First-principles data

| Formula | Symmetry | System | experiment | Functional | Remark | Result |
|---|---|---|---|---|---|---|
| RbCu2Zn2As3 | No. 115 | - | - | hybrid DFT (HSE06) | - | average DOS within approximately ±0.2 eV of the Fermi level 0.316 states/eV per atom |
| LaFe4Al8 | No. 139 | ferromagnetic | - | OFR2 | - | net magnetization 0.48 μ_B/atom |
| RuFeP4 | No. 10 | - | - | DFT (r2SCAN) | doubtful | hole conductivity effective mass (directional harmonic mean) 0.640 m_e |
| silicon dioxide | No. 12 | - | SiO2 (alpha-quartz, P3121): Debye temperature 572 K (single crystal, 298 K, from elastic constants); SiO2 (amorphous): transverse speed of sound 3.75 km/s (approximate) | DFT-PBEsol | - | shear sound speed (polycrystalline) 6.151 km s⁻¹; elastic-constant Debye temperature TD 1005 K |
| Pb2Hg2ZnTe5 | No. 119 | - | - | AM05 | - | volume 38.5 Å3/atom |
| YGaH6 | No. 225 | - | - | hybrid DFT (HSE06) | - | formation enthalpy 0.00 eV per atom |
| ScRh4Al3 | No. 166 | - | - | r²SCAN+SOC | - | formation enthalpy -1.16 eV per atom |
| palladium ditelluride | No. 205 | at 4 GPa | PdTe2 (P-3m1) at ambient pressure: band gap 0 eV (a metal, no gap) | DFT-PBEsol | - | calculated VBM–CBM gap 0.00 eV |
| BiSbSeTe2 | No. 160 | - | - | B1WC | - | calculated lowest direct band-gap energy E_dir 0.572 eV |
| HfMo2C2 | R-3m | - | - | PBEsol+DMFT | - | largest long-lived d-shell local moment in the paramagnetic state 0.126 μ_B; largest unscreened (instantaneous) d-shell local moment 1.750 μ_B; quasi-particle mass in units of the bare band mass 1.099 |
| oxygen | No. 63 | - | - | rVV10 | - | calculated VBM–CBM gap 1.05 eV |
| SnZrSe2Te2 | No. 12 | - | - | HSE06+D3(BJ) | - | volume 27.0 Å3/atom |
| MoFe5 | No. 189 | - | - | MACE-MPA-0 (machine-learned potential) | - | second-order elastic constant C44 24.68 GPa; Poisson's ratio from the Hill-averaged bulk and shear moduli 0.415 |
| C4H15B11Br6Pb | No. 2 | - | - | rVV10 | - | lowest optical-branch frequency at the BZ center (negative for an imaginary mode) 19.19 cm⁻¹ |
| MgMnSn | No. 129 | AFM, alternating (100) planes | - | v2-sregTM | - | average DOS within approximately ±0.4 eV of the Fermi level 0.485 states/eV per atom; maximum atom-resolved spin moment 3.235 μ_B |
| zinc zirconate | No. 140 | - | - | rigid-ion Morse (force field) | - | lowest optical-branch frequency at the BZ center (negative for an imaginary mode) -263.2 cm⁻¹ |
| Ge2S3 | No. 62 | - | - | rev-vdW-DF2 | - | formation enthalpy -0.36 eV per atom |
| La3Rh2InGa2 | No. 38 | - | - | PBEsol+DMFT | - | largest long-lived d-shell local moment in the paramagnetic state 0.041 μ_B; largest unscreened (instantaneous) d-shell local moment 1.183 μ_B; quasi-particle mass in units of the bare band mass 1.027 |
| LuPt2Ni | P4/mmm | - | - | BEEF-vdW | - | formation enthalpy -0.83 eV per atom |
| TiNb3CN3 | No. 160 | (10-10)-plane biaxial strain: -4.5% | - | DFT (r2SCAN) | - | (10-10) out-of-plane strain 3.840 % |
| ordered Cd0.75Hg0.25Te | No. 221 | - | - | WC | - | average DOS within approximately ±0.2 eV of the Fermi level 0.486 states/eV per atom |
| Au4InGaAl2S8 | No. 38 | - | - | hybrid DFT (HSE06) | - | crystallographic density Dx 6.131 g/cm³; mean NN distance 2.336 Å; unit cell dimension a 7.678 Å; b-axis lattice constant 7.663 Å; c lattice constant 11.81 Å; Au-site bond length averaged over the 4 nearest neighbours 2.520 Å |
| Cu2Cr3SbS8 | No. 166 | - | - | HSE12 | - | net magnetization 0.64 μ_B/atom |
| xenotime-type scandium orthophosphate | - | uniaxial strain ε = +2.4% along [100] | unstrained ScPO4 (I41/amd): optical gap 7.5 eV (powder, exciton peak in VUV luminescence excitation spectrum) | hybrid DFT (HSE06) | - | calculated VBM–CBM gap 6.63 eV |
| GeSiC3 | Imm2 | - | - | DFT (r2SCAN) | - | calculated VBM–CBM gap 0.00 eV |
| PtS | P42/mmc | -0.75% biaxial strain in the (001) plane | - | DFT (r2SCAN) | - | conduction-band effective mass 1.07 m_e |
| Sc2YB2N5 | No. 160 | at 1.5 GPa | - | DFT (LDA) | - | calculated VBM–CBM gap 0.00 eV |
| CrMnPt6 | No. 123 | (110)-plane biaxial strain: -2% | - | DFT (r2SCAN) | - | net magnetization 0.94 μ_B/atom |
| IrAuS4 | P2/m | +2.25% biaxial strain in the (001) plane, other dimensions held | - | DFT-PBEsol | - | calculated VBM–CBM gap 0.42 eV |
| Mg2SiGeP2As2 | No. 5 | C2 ordered phase, 67% dissimilar pairs | - | M05-2X | - | calculated VBM–CBM gap 3.92 eV |
| silver tetracyanoborate | No. 215 | at 3 GPa | - | PET-OMat-S (machine-learned potential) | - | volume 18.0 Å3/atom |
| Cd5S2Se3 | I4/mmm | -1.2% uniaxial strain along [001] | - | hybrid DFT (HSE06) | - | calculated lowest direct band-gap energy E_dir 1.400 eV |